Within DFT (r2SCAN), LiLaO2 [P4/nmm] is found to have a volume of 14.4 Å³ per atom.
Within MACE-MPA-0 (machine-learned potential), tetragonal AgGaZn2 [P4/mmm, No. 123] is found to have a volume of 16.4 Å³ per atom.
Within DFT (r2SCAN), trigonal Ta3W8Zr [P3m1, No. 156] is found to have a volume of 17.6 Å³ per atom.
tetragonal Ga2PdSrZn [I-4m2, No. 119] was studied in DFT (r2SCAN), where its volume equals 20.2 Å³ per atom.
Within DFT (PBEsol), monoclinic AlO4W [C2/m, No. 12] is found to have a volume of 9.9 Å³ per atom. Experiment gives it a volume of 9.78 Å³/atom (diffraction).
monoclinic Ga3S2Se [Cm, No. 8] was studied in rVV10, where its volume equals 23.6 Å³ per atom.
Ca2HfIr3 [P63/mmc] was studied in DFT (r2SCAN), where its volume equals 19.2 Å³ per atom.
monoclinic InMoO4 [P21/c, No. 14] was studied in PET-OMat-S (machine-learned potential), where its volume equals 12.4 Å³ per atom.
Within DFT-LDA, trigonal ordered In0.5Al0.5Sb [P3m1, No. 156] is found to have a volume of 30.9 Å³ per atom.
Within PET-MAD-S 1.6 (machine-learned potential), monoclinic Cu2InPd2 [C2/m, No. 12] is found to have a volume of 14.7 Å³ per atom.
Within DFT (PBEsol), tetragonal Mg2OS [I-42d, No. 122] is found to have a volume of 16.3 Å³ per atom.
WAl [Fd-3m] was studied in DFT (PBEsol), where its volume equals 15.0 Å³ per atom.
Within DFT (PBEsol), tetragonal AlNi2Ru4Si3Ti2 [I4mm, No. 107] is found to have a volume of 12.7 Å³ per atom.
Within DFT (r2SCAN), rhombohedral Se2Y3 [R-3c, No. 167] is found to have a volume of 27.3 Å³ per atom.
Within SevenNet-0 (machine-learned potential), orthorhombic O2SrZn [Pnma, No. 62] is found to have a volume of 14.3 Å³ per atom. In experiments on O2SrZn (Pnma), the volume is 13.90 Å³/atom (diffraction).
Within BLYP, orthorhombic AgCsPRb [Ama2, No. 40] is found to have a volume of 36.4 Å³ per atom.
Within SevenNet-l3i5 (machine-learned potential), Fe4PdNi5 [Pmmm] is found to have a volume of 11.7 Å³ per atom.
monoclinic AgS2Y [C2, No. 5] was studied in r2SCAN+D3(BJ)-ATM, where its volume equals 21.9 Å³ per atom.
Within PET-OMat-S (machine-learned potential), monoclinic C4RuSr3 [C2/m, No. 12] is found to have a volume of 18.9 Å³ per atom.
hexagonal ordered Mg0.5Zn0.5Se [P-6m2, No. 187] was studied in PBEsol+D3, where its volume equals 23.2 Å³ per atom.
Within PET-OMAD-S (machine-learned potential), BaMgBiH [P3m1] is found to have a volume of 26.0 Å³ per atom.
hexagonal Ca3PSb2 [P63, No. 173] was studied in DFT (r2SCAN), where its volume equals 29.9 Å³ per atom.
Within DFT (r2SCAN), tetragonal O4Sr2Tc [I4/mmm, No. 139] is found to have a volume of 13.7 Å³ per atom.
In2GaAsSb2 [I-4m2] was studied in DFT (PBEsol), where its volume equals 30.4 Å³ per atom.